Computed values

At the HSE06 hybrid DFT level, PdSn2 (space group No. 140) shows a calculated E_gap of 0.0 eV. When PdSn2 (phase not stated) is measured, the band gap is 0 eV (a metal, no gap). At the HSE12s level, AgAl5 (space group P-3m1) shows a calculated E_gap of 0.0 eV. According to DFT (PBEsol), Ti2Co2Cu (space group Immm) (on the lattice of Ti2Co2Al) has a calculated E_gap of 0.0 eV. According to HSE06 hybrid DFT, Nb3Mo2WRu3Ni3 (space group No. 2) has a calculated E_gap of 0.0 eV. At the HSE06 hybrid DFT level, V3C2N (space group Immm) (+1.5% biaxial strain in the (001) plane, other dimensions held) shows a calculated E_gap of 0.0 eV. At the HSE06 hybrid DFT level, sinoite (Si2N2O) (+1.5% biaxial strain in the (001) plane) shows a calculated E_gap of 6.4 eV. At the HSE06 hybrid DFT level, Ag2PbGeCl6 (space group No. 146) shows a calculated E_gap of 4.2 eV. At the revTPSS level, Al3BAs4 (space group Amm2) shows a calculated E_gap of 0.5 eV. According to r2SCAN meta-GGA, RhAl3S6 (space group No. 148) has a calculated E_gap of 1.3 eV. According to r²SCAN+D3(BJ), HP1-SiS2 (at 4 GPa) has a calculated E_gap of 2.9 eV. At the mBEEF level, Cs2TiF6 (space group No. 164) (on the lattice of Cs2HfF6) shows a calculated E_gap of 5.5 eV. At the HSE06 hybrid DFT level, PdPtNi2Ge2 (space group No. 99) shows a calculated E_gap of 0.0 eV. According to r²SCAN+rVV10, BaCO3 (space group No. 160) (+1% biaxial strain in the (0001) plane, other dimensions held) (remark: doubtful: it relaxed to a cell whose proportions differ from the given one's by over 8%) has a calculated E_gap of 5.3 eV. According to HSE06 hybrid DFT, ordered AgIn0.5Al0.5Se2 (space group No. 82) has a calculated E_gap of 1.6 eV. According to DFT (PBEsol), Ca2Rh3Ni (space group No. 166) (-1% uniaxial strain along [1-100]) has a calculated E_gap of 0.0 eV. According to HSE06 hybrid DFT, PtTeSe (space group No. 31) has a calculated E_gap of 0.0 eV. At the TPSS level, B2NP (space group No. 160) (+1.5% biaxial strain in the (10-10) plane) (remark: doubtful: the gap is so narrow that the bands may be crossed or inverted) shows a calculated E_gap of 0.0 eV. According to HSE06 hybrid DFT, Cu2NiSiO4 (space group P2/m) has a calculated E_gap of 3.0 eV. According to r2SCAN meta-GGA, Nb2Ag (space group Fmmm) has a calculated E_gap of 0.0 eV. According to HSE06 hybrid DFT, Ba2Cu2Cd2S5 (space group No. 12) has a calculated E_gap of 2.2 eV. Measurements on it find a band gap of 2.21 eV (UV-vis diffuse reflectance). At the MS2 level, Ti6PdAg (space group Pm-3) shows a calculated E_gap of 0.0 eV. At the AM05 level, Ag3AuSn2 (space group No. 164) shows a calculated E_gap of 0.0 eV. According to r2SCAN meta-GGA, Sc2SnS (space group R-3m) has a calculated E_gap of 0.0 eV. According to HSE06 hybrid DFT, Cs2ZnF5 (space group No. 123) (+2% biaxial strain in the (001) plane, other dimensions held) has a calculated E_gap of 0.0 eV.